When AuAg3In2 (Pm) is calculated with PET-OMat-S (machine-learned potential), the V/N is 19.5 Å³/atom.
We ran RPBE on cubic ZnS and found that its V/N is 20.9 Å³/atom. Measurements on it find a volume of 19.84 Å³/atom (diffraction).
We ran r²SCAN on GaAlBi2 (P3m1) and found that its V/N is 32.2 Å³/atom.
We ran r²SCAN on GaFe (Pm-3m) and found that its V/N is 12.7 Å³/atom. Measurements on GaFe (R-3m) find a volume of 13.33 Å³/atom (diffraction).
When ordered Sn0.25Ge0.75 (Cm) is calculated with MACE-MPA-0 (machine-learned potential), the V/N is 26.2 Å³/atom.
When Bi3YCl12 (Im-3m) is calculated with PET-MAD-S 1.6 (machine-learned potential), the V/N is 38.8 Å³/atom.
We ran MACE-MPA-0+D3(BJ) (machine-learned potential) on ordered Ti0.5Zr0.5O2 (I-4m2) and found that its V/N is 13.2 Å³/atom.
When N-phase NbNaO3 is calculated with SevenNet-0 (machine-learned potential), the V/N is 12.6 Å³/atom. Experiment gives it a volume of 11.93 Å³/atom (84 K, diffraction).